First-principles data

PBEsol predicts that L12 Cu<sub>3</sub>Pd (-2% uniaxial strain along [111]) has a V/N of 12.1 A^3/atom. Measurements on unstrained Cu3Pd (Pm-3m) find a volume of 12.56 Å³/atom (diffraction). HSE06+D3(BJ) gives C4H9PO4S in Pc (+2% uniaxial strain along [001]) a calculated E<sub>g</sub>^dir of 5.438 eV and a hole eff. mass (directional harmonic avg.) of 1.788 m0.